Calculated properties

Sn2LaKO6 in P4/mmm, ε_biax = +3% in the (001) plane | HSE06@PBE | computed band-gap energy 2.7 eV
Al2B4N5Sb in Cm | rVV10 | computed band-gap energy 0.0 eV
ordered AgCl0.5Br0.5 in Imma, ε_biax = +1.2% in the (001) plane | GFN1-xTB (tight binding) | computed band-gap energy 1.7 eV
pyrochlore calcium pyroniobate, ε_biax = +1% in the (110) plane | WC | computed band-gap energy 1.6 eV [experiment: unstrained Ca2Nb2O7 (phase not stated): band gap = 4.3 eV (powder)]
BiSbSe3, isolated sheet | HSE06@PBE | computed band-gap energy 1.2 eV
Sn2HfN4 in Pm, constrained to the GeSn2N4 lattice | hybrid DFT (HSE06) | computed band-gap energy 2.2 eV
LiHO in Pmc21 | DFT (r2SCAN) | computed band-gap energy 5.1 eV
BiCuSeCl2 in Cmcm, constrained to the CuBiSCl2 lattice | optB88-vdW | computed band-gap energy 0.9 eV [experiment: unstrained BiCuSeCl2 (Pnma): band gap = 1.33 eV (powder, 300 K, diffuse reflectance)]